Computed values

We ran GFN1-xTB (tight binding) on a sheet of WSSe (-1.6% biaxial strain in its plane) and found that its calculated direct band gap is 2.386 eV. When monoclinic Y₂GeSnO₇ (space group Cm) (-2.25% equibiaxial strain in (010), other strain components zero) is calculated with HSE06@PBE, the calculated direct band gap is 5.246 eV. We ran HSE03 on SnWO5 (space group Amm2) (+2% biaxial strain in the (010) plane, other dimensions held) and found that its calculated direct band gap is 1.415 eV. We ran HSE06@PBE on monoclinic AuNaTe₄ (space group P2/c) (under 4 GPa pressure) and found that its calculated direct band gap is 0.937 eV. When β-PbF₂ (ε_biax = -2.4% in the (001) plane) is calculated with WC+SOC, the calculated direct band gap is 4.251 eV. In the lab, unstrained PbF2 (cubic, Fm-3m) shows a band gap of 5.0 eV. We ran HSE06@PBE on ReO3-type WO₃ (+2.4% equibiaxial strain in (001), other strain components zero) and found that its calculated direct band gap is 3.046 eV. In the lab, unstrained WO3 (P21/c) shows a smallest direct gap of 3.5 eV (direct optical gap, photoelectrochemical). When cubic ZnSO₄ (space group F4̄3m) (under 1.5 GPa pressure) is calculated with HSE06@PBE, the calculated direct band gap is 6.631 eV. When trigonal ordered GaTe₀.₂₅Se₀.₅S₀.₂₅ (space group P3m1) is calculated with HSE06@PBE, the calculated direct band gap is 1.212 eV. When Ag2Bi2SO3 (space group Imm2) is calculated with HSE06@PBE, the calculated direct band gap is 0.964 eV. We ran GW (G0W0 from PBE) on trigonal ordered Ga₀.₇₅Al₀.₂₅N (space group P3m1) and found that its calculated direct band gap is 3.611 eV. Experimentally, Ga0.75Al0.25N (alloy, P63mc) has a band gap of 3.95 eV (film, 106 nm, 300 K, spectroscopic ellipsometry). We ran HSE06@PBE on rhombohedral AlBN₂ (space group R3m) (ε_biax = +2% in the (0001) plane) and found that its calculated direct band gap is 5.394 eV. We ran r2SCAN on hexagonal ordered CaSe₀.₅Te₀.₅ (space group P6̄m2) and found that its calculated direct band gap is 2.404 eV. We ran PBEsol on rhombohedral ordered Ga₁.₅Al₀.₅O₃ (space group R3) (uniaxial [0001] strain of +0.75%) and found that its calculated direct band gap is 3.429 eV. In the lab, Ga1.5Al0.5O3 (alloy, monoclinic beta, C2/m) shows a band gap of 5.15 eV (film, XPS energy loss onset). When trigonal ordered Mg₀.₂₅Zn₀.₇₅O (space group P3m1) is calculated with HSE06@PBE, the calculated direct band gap is 2.997 eV. In the lab, Mg0.25Zn0.75O (alloy, P63mc) shows a band gap of 3.83 eV (film, optical absorption). We ran PBE0 on monoclinic ordered In₀.₃₇₅Ga₀.₅Al₀.₁₂₅As (space group Pm) (remark: doubtful: the step to a band edge, which was taken from another method's bands, may not hold here) and found that its calculated direct band gap is 1.282 eV. When orthorhombic ordered Sn₀.₂₅Si₀.₇₅C (space group Amm2) (uniaxial [001] strain of +1.5%) is calculated with PBE, the calculated direct band gap is 1.382 eV.